Computed values

MACE-MPA-0 (machine-learned potential) gives In4NPSb2 (R3m) a formation energy of 0.12 eV/atom.
PBEsol gives Sn₂Ge₅Si (No. 40) an energy relative to the I-4 order of 19.97 meV/atom.
HSE06@PBE predicts that HfZrSi2O8 (I-4m2) (+2.4% uniaxial strain along [100]) has a calculated band gap of 6.75 eV.
r2SCAN+D3(BJ) predicts that NbMoSe₃Te (No. 156) (+1% biaxial strain parallel to (0001)) has a strain normal to the (0001) plane of -0.366 %.
LDA gives GeSi₃ (No. 44) (+0.5% biaxial strain parallel to (010)) an energy relative to the unstrained cell of 0.677 meV/atom and a mean in-plane stress, positive in tension of 1.086 GPa.
PBEsol gives In₂GaAlO₆ (No. 146) (under uniaxial strain of -3% in the [11-20] direction) a lattice constant c of 13.70 Å, a density of 6.650 g/cm³, a mean distance to the nearest neighbour of 1.943 Å, a shortest distance from O to its first shell of neighbours of 1.867 Å, a longest distance from O to its first shell of neighbours of 2.297 Å and a mean transverse strain of 1.061 %.
PBE predicts that AuScSe₂ (No. 156) (+2.4% biaxial strain parallel to (11-20)) has a calculated band gap of 0.00 eV.
PBEsol predicts that ZnCd₃S₂Se₂ (No. 156) (remark: doubtful) has a static dielectric constant of 10.3.
PBE gives Pt2GeSi (P21/m) (+3.38% shear strain between [010] and [001]) a density of states within about 0.2 eV of the Fermi level of 0.272 states/eV per atom, an energy relative to the unstrained cell of 4.213 meV/atom and a shear stress of 2.453 GPa.
r2SCAN predicts that Ga₆PAs₂Sb₃ (No. 156) has a bulk modulus of 61 GPa.
HSE06 predicts that a sheet of CdMg₃O₄ has a calculated band gap of 3.00 eV.
PBEsol gives Ru2Sn3 (P-4c2) a density of states within about 0.4 eV of the Fermi level of 0.129 states/eV per atom.
PBE gives ZnCo₂Ge (No. 225) a net magnetic moment of 0.03 μB/atom.
PBE predicts that Sr₂TiPbO₆ (No. 38) (remark: doubtful) has a mean electron effective mass of 0.89 m_e.
r2SCAN gives h-boron nitride (No. 194) (at 3 gigapascals) a calculated band gap of 3.80 eV. Measurements on BN (h-BN, P63/mmc) at ambient pressure find a band gap of 5.9 eV (approximate).
PBE gives Ge3Si3N8 (P-6) (at 15 GPa) a volume of 10.8 Å³/atom.
PBE gives Nb₄C₂PS (No. 187) (+2.4% biaxial strain parallel to (0001)) a strain normal to the (0001) plane of -2.123 %.
GFN1-xTB (tight binding) gives In₅P₂As₃ (No. 44) ((010)-plane biaxial strain: +2%, cell clamped out of plane) (remark: without LO-TO splitting) a highest zone-center phonon frequency of 320 cm-1.
MEAM (force field) gives Fe3CoNi2 (P4/mmm) (+2% biaxial strain in the (001) plane) an energy relative to the unstrained cell of 5.990 meV/atom and a mean in-plane stress, positive in tension of 3.757 GPa.
EAM (force field) predicts that FeCoNi (No. 156) (remark: without LO-TO splitting) has a highest zone-center phonon frequency of 266 cm-1.
LDA predicts that Cs₂CuScCl₆ (No. 164) has a calculated smallest direct gap of 1.753 eV.
rVV10 gives WMo3Se4Te4 (P3m1) a lattice constant a of 3.472 Å, a lattice constant c of 27.41 Å, a density of 7.532 g/cm³ and a mean distance to the nearest neighbour of 2.656 Å.
PBE predicts that LiHTa₂O₆ (No. 146) has a formation energy of -2.29 eV/atom.
MACE-MPA-0 (machine-learned potential) predicts that Pb₂TaSnO₆ (No. 123) has a shear modulus (Hill average) of 50.36 GPa, a Young's modulus (Hill average) of 125.1 GPa, an elastic constant C11 of 124.9 GPa, an elastic constant C12 of 47.08 GPa, an elastic constant C13 of 47.08 GPa and an elastic constant C33 of 213.2 GPa.
GW (G0W0 from PBE) predicts that MgPbS₂ (No. 59) (under uniaxial strain of +2% in the [100] direction) has a calculated band gap of 1.79 eV.
LDA (VWN) gives InAlO₃ (No. 221) (at 2 gigapascals) a density of states within about 0.2 eV of the Fermi level of 0.271 states/eV per atom.
PBE+U gives Na2HfCr3O8 (R-3m) a volume of 12.1 Å³/atom.
PBEsol gives Ta2O5 (Pmm2) a volume of 12.4 Å³/atom. In experiments on Ta2O5 (Pmmm), the volume is 12.73 Å³/atom (diffraction).
PBEsol gives ScGa2AlO6 (R3) (-2.4% uniaxial strain along [0001]) a mean electron effective mass of 0.38 m_e.
LDA gives lithium hydroxide (No. 129) (+2% biaxial strain parallel to (001)) (remark: without LO-TO splitting) a highest zone-center phonon frequency of 3792 cm-1. In the lab, unstrained LiOH (P4/nmm) shows a highest zone-centre phonon of 3678 cm⁻¹ (powder, infrared absorption).
MACE-MPA-0 (machine-learned potential) gives LaRu₃Si₂ (No. 191) (remark: without LO-TO splitting) a highest zone-center phonon frequency of 377 cm-1.
PBEsol gives Al₄NPAs₂ (No. 160) (at 6 gigapascals) a volume of 17.8 Å³/atom.